ordered Zr0.5Ti0.5I4 (C2) (-1.5% isotropic strain within the (100) plane) was studied in r2SCAN, where its calculated smallest direct gap equals 1.410 eV.

Within PBE, Bi2FeScO6 (R3) (remark: doubtful) is found to have a mean electron mass of 3.76 electron masses.

Within MACE-MPA-0 (machine-learned potential), zinc-blende HgSe (F-43m) is found to have a shear modulus (Hill average) of 13.29 GPa, a Young's modulus (Hill average) of 35.90 GPa, an elastic constant C11 of 48.88 GPa, an elastic constant C12 of 35.49 GPa, an elastic constant C44 of 20.98 GPa and a Poisson's ratio (Hill average) of 0.350. As measured, it has a shear modulus of 14.8 GPa (isotropic average of measured elastic constants), a C11 of 61 GPa (cubic), a C12 of 43.07 GPa (300 K, 10 MHz ultrasonic pulse-echo), a C44 of 22 GPa (single crystal, 298 K) and a Poisson's ratio of 0.361 (isotropic average of measured elastic constants).

Within PBEsol, Ca3Mn2O7 (Cmcm) (-3.6% isotropic strain within the (001) plane) (remark: doubtful: the gap is so narrow that the bands may be inverted) is found to have a hole mass (harmonic mean over directions) of 2.284 m_e.

Within r2SCAN, RbMn4F13 (I-4) is found to have a calculated gap between filled and empty bands at the mesh's k-points, which can be wider than the band gap (0 if under 0.1 eV) of 1.54 eV.

chromium disulfide (CrS2) (Pnnm) was studied in PBEsol, where its volume equals 13.7 Å³ per atom.

Within r2SCAN, nickel orthosilicate (Ni2SiO4) (Fd-3m) is found to have a net moment of 0.57 μB per atom.

Within LDA, ordered Si0.5Ge0.5 (Pmma) (-2% isotropic strain within the (100) plane) is found to have an energy relative to the unstrained cell of 10.45 meV/atom and a mean in-plane stress, positive in tension of -4.152 GPa.

Li4AgBr5 (R-3m) was studied in PET-MAD-S 1.6 (machine-learned potential), where its energy of formation equals -1.58 eV per atom.

Fe2Co4PbSi (R-3m) was studied in r²SCAN+rVV10, where its net moment equals 1.43 μB per atom.

YLuO3 (P3m1) was studied in MACE-MPA-0 (machine-learned potential), where its shear modulus (Hill average) equals 49.00 GPa, its Young's modulus (Hill average) equals 133.0 GPa, its elastic constant C11 equals 263.8 GPa, its elastic constant C12 equals 148.3 GPa, its elastic constant C13 equals 104.1 GPa and its elastic constant C33 equals 191.8 GPa.

stannite-type Cu2CdSnTe4 (+1.2% isotropic strain within the (001) plane) was studied in LDA, where its calculated band gap equals 0.00 eV.

TaWMoS6 (P3m1) (-0.75% biaxial strain in the (0001) plane) was studied in r2SCAN, where its density of states within about 0.2 eV of the Fermi level equals 0.252 states/eV per atom.

Within LDA, a sheet of SbNbTe4 (+3% uniaxial strain in its plane, at right angles to a shortest lattice vector) is found to have a work function of 4.72 eV.

BaCdSb2 (I4/mmm) was studied in PBE, where its volume equals 32.7 Å³ per atom.

Within r2SCAN, Sr2TiGeO6 (Fm-3m) (fixed Sr2HfGeO6 cell) (remark: doubtful) is found to have a hole mass (harmonic mean over directions) of 1.142 m_e.

Within PBE, ordered Ga1.5Al0.5O3 (Cm) (uniaxially strained by -3.6% along [010]) is found to have a volume of 10.5 Å³ per atom.

Within r2SCAN, RuCoAl2 (P4/mmm) (-1.6% isotropic strain within the (001) plane) is found to have a volume of 12.1 Å³ per atom.

vaterite calcium carbonate (Ama2 model) (under 10 GPa pressure) was studied in PBE, where its volume equals 11.0 Å³ per atom. When CaCO3 (Ama2) at ambient pressure is measured, the volume is 12.51 Å³/atom (293 K, diffraction).

Na2PNO6 (Pm) was studied in PBEsol, where its volume equals 13.9 Å³ per atom.

Within LDA, ordered AlP0.5As0.5 (P-4m2) (+2.4% biaxial strain in (001), no Poisson relaxation) is found to have a calculated band gap of 1.25 eV.

sodium lanthanum sulfide (NaLaS2) (R-3m) (under 4.5 GPa pressure) was studied in MACE-MPA-0 (machine-learned potential), where its elastic constant C44 equals 32.08 GPa.

Within rev-vdW-DF2, h-boron nitride (strained +1.12% in shear between [1-100] and [11-20]) is found to have a lowest optical phonon at the zone centre (negative if imaginary) of 35.98 cm⁻¹.

Ga2AlInAsBi3 (Cm) (uniaxially strained by +1% along [010]) was studied in r2SCAN (remark: doubtful), where its density of states within about 0.2 eV of the Fermi level equals 0.036 states/eV per atom.